VMo3B4 in Cmc21, Cmc21 order with 40% unlike pairs by DFT (r2SCAN) -> density 7.916 g/cm³, mean distance to the nearest neighbour 2.046 Å, lattice constant a 6.114 Å, lattice constant b 8.955 Å, lattice constant c 5.855 Å
CH4N2O in #18, pressurized to 1 GPa by PET-MAD-S 1.6+D3(BJ) (machine-learned potential) -> lowest optical phonon at the zone centre (negative if imaginary) 59.16 cm⁻¹
PbGe3O8 in #12, -1.6% strain applied along the [010] axis by BLYP -> mean electron effective mass 0.16 electron masses
InGaP2 in #156, biaxially strained by +3% in the (0001) plane by MACE-MPA-0 (machine-learned potential) -> volume 24.9 Å³ per atom
BeAg2GeO4 in #82 by SevenNet-0 (machine-learned potential) -> elastic constant C44 27.20 GPa, Poisson's ratio (Hill average) 0.386, longitudinal speed of sound in a polycrystal 4.892 km/s, transverse speed of sound in a polycrystal 2.111 km/s, elastic Debye temperature 308.4 K
CeYLi4In2 in P4/mmm by DFT (PBEsol) -> density 5.057 g/cm³, mean distance to the nearest neighbour 2.957 Å, lattice constant a 4.839 Å, lattice constant c 6.823 Å, mean distance from the Li site to its 14 nearest neighbours 3.156 Å
In3AlB8 in #191 by SG4 -> volume 10.8 Å³ per atom
Ge6S2SeTe3 in C2/m by evGW0@r2SCAN -> calculated smallest direct gap 0.243 eV
W3VS3Se5 in #156 by r2SCAN+D3(BJ) -> net magnetic moment 0.08 μB per atom
InB3N2P2 in #25, +3% equibiaxial strain in (010), other strain components zero by mBJ -> calculated smallest direct gap 0.826 eV
V3Se2Te4 in #187 by r2SCAN+rVV10 -> lattice constant a 3.523 Å, lattice constant c 20.80 Å, density 6.101 g/cm³, mean distance to the nearest neighbour 2.640 Å
SbGaF6 in #148 by DFT (PBEsol) -> volume 14.7 Å³ per atom
Pb2AlTaO6 in #123 by MS2 -> volume 12.2 Å³ per atom
Cu2TeI6 in R-3 by rVV10 -> bulk modulus 19 GPa
KSrGeO3F in #187 by DFT (PBEsol) (remark: doubtful) -> hole mass (harmonic mean over directions) 1.498 m_e
CuBiW2O8 in #1 by DFT (PBEsol) -> calculated smallest direct gap 1.209 eV [experiment: smallest direct gap 1.95 eV (powder, optical absorption)]
Ti6O in #163, biaxially strained by +2% in the (0001) plane by hybrid DFT (HSE06) -> density of states within about 0.4 eV of the Fermi level 0.455 states/eV per atom
YBiC3N6 in #8 by hybrid DFT (HSE06) -> onset of strong absorption (10 per μm) 3.334 eV, reflectance at 589 nm 18.21 %, refractive index at 589 nm 2.489, extinction coefficient at 589 nm 0.000, refractive index at 193 nm 1.970, extinction coefficient at 193 nm 1.238
cubic lanthanum titanium trioxide by mBEEF -> volume 12.2 Å³ per atom [experiment: volume 12.05 Å³/atom (diffraction)]
VW3Se8 in #44 by GFN1-xTB (tight binding) -> calculated band gap 0.00 eV
Rb2MoBr5I in #107 by AM05 (remark: doubtful: it includes the strain energy of another functional's geometry) -> formation energy -1.08 eV per atom
Si5Ge3Sn2 in #8 by GFN1-xTB (tight binding) (remark: without LO-TO splitting) -> highest zone-center phonon frequency 447 cm⁻¹
CaTl2I4 in #12 by evGW0@r2SCAN -> calculated smallest direct gap 4.798 eV
Ba3SrNi2Sb2O12 in #115 by DFT (r2SCAN) -> volume 12.7 Å³ per atom